Computed values

Experimentally, unstrained BaAg2SiSe4 (tetragonal, I-42m) has a band gap of 1.83 eV. At the HISS level, BaAg2SiSe4 (I-42m, no. 121) (biaxially strained by +1.5% in the (001) plane) shows a computed energy gap of 1.6 eV. According to HISS, Sn2GeC5 (P3m1, no. 156) (remark: doubtful) has a computed energy gap of 0.4 eV. According to HSE06+D3(BJ), HfTaSeTe3 (P1, no. 1) has a computed energy gap of 0.0 eV. According to HSE06, InAuI2 (C2/m, no. 12) (-1% [100] uniaxial strain) has a computed energy gap of 1.3 eV. According to r²SCAN+rVV10, VZrSnSe6 (R3) has a computed energy gap of 0.0 eV. At the RS-DDH level, ordered In0.25Al0.75P0.5Sb0.5 (Cm, no. 8) (biaxially strained by +2% in the (001) plane) shows a computed energy gap of 1.5 eV. At the r²SCAN+D3(BJ) level, Ca2MgBiAs (Cmc2_1, no. 36) shows a computed energy gap of 0.9 eV. According to HSE12, Ru4NiPd3Si4 (I-42m) has a computed energy gap of 0.0 eV. At the HSE06 level, Y2PtGa (Amm2) shows a computed energy gap of 0.0 eV. According to HSE06, YScIn2N4 (P2/m, no. 10) (biaxially strained by +2.4% in the (001) plane) has a computed energy gap of 2.5 eV. In experiments on N2 (Pa-3), the optical gap is 8.5 eV (film, 6 K, VUV absorption). At the HISS level, N (C2/c) shows a computed energy gap of 10.7 eV. According to HSE06, SrNi2Si (Pmmn, no. 59) has a computed energy gap of 0.0 eV.